formula, symmetry, system, method, remark, result, observed
Pb4SSe2Te, "R3m, no. 160", -, r2SCAN-L, -, theoretical energy band gap 0.8 eV, -
Zn4P6N12O, "I-43m, no. 217", -, PET-OMat-S (machine-learned potential), -, mean atomic volume 12 Å³/atom, -
TiHfS2Se2, "P-3m1, no. 164", (0001)-plane biaxial strain: -0.5%, r2SCAN+rVV10, -, average DOS within approximately ±0.2 eV of the Fermi level 0.210 states/eV per atom, -
Zr2SrBaO6, "Imm2, no. 44", uniaxially strained by +2% along [100], DFT-PBEsol, doubtful, hole effective mass (harmonic mean over directions) 2.452 m_e, -
FeCo3N, Pm-3m, +2.4% uniaxial strain along [110], DFT-PBEsol, -, "E(ε) − E(0) 4.878 meV per atom; uniaxial stress (+ tensile, − compressive) 6.378 GPa", -
L10 PtFe, P4/mmm, -, r2SCAN+rVV10, not the ground state, magnetic moment 0.0 Bohr magnetons per atom, net moment = 1.7 μB/atom
Mn4Co3Pt, P4/mmm, -, DFT-PBEsol, -, longitudinal wave speed cL in a polycrystal 5.845 km/s; shear sound speed (polycrystalline) 3.191 km/s; θD^el 463.2 K, -
SnGePb4, "Cm, no. 8", -, r2SCAN+D3(BJ), -, average DOS within approximately ±0.2 eV of the Fermi level 0.201 states/eV per atom, -
MnTaSe5, "P2_1/m, no. 11", NM calculation, BEEF-vdW, -, mean atomic volume 23 Å³/atom, -
AlGaZn2La, "Imm2, no. 44", (001)-plane biaxial strain: +1%, AM05, -, average DOS within approximately ±0.2 eV of the Fermi level 0.298 states/eV per atom, -
Zn3CdTe4, "I-42m, no. 121", -, DFT-HSE06, -, formation energy per atom -0.6 eV per atom, -
AlAgTi, "P6_3/mmc, no. 194", -, optB88-vdW, -, formation energy per atom -0.2 eV per atom, -
IrCo5Ni4, P3m1, at 7.5 GPa, MACE-MPA-0 (machine-learned potential), -, mean atomic volume 11 Å³/atom, -
SnIn4Au3, "P4mm, no. 99", -, DFT-PBEsol, -, theoretical energy band gap 0.0 eV, -
cinnabar-type cadmium(II) telluride, -, applied [11-20]–[0001] shear of +1.2%, HSE12s, -, theoretical minimum direct energy gap 1.141 eV; median energy of optical transitions 4.324 eV, "unstrained CdTe (F-43m): band gap = 1.51 eV (single crystal, 300 K, optical absorption)"
NiScO3, "R3c, no. 161", -, DFT-PBEsol, -, elastic stiffness constant C13 136.2 GPa; elastic stiffness constant C33 197.1 GPa; elastic stiffness constant C44 74.82 GPa; maximum local spin moment 0.709 μ_B; νH 0.343; longitudinal wave speed cL in a polycrystal 7.298 km/s, -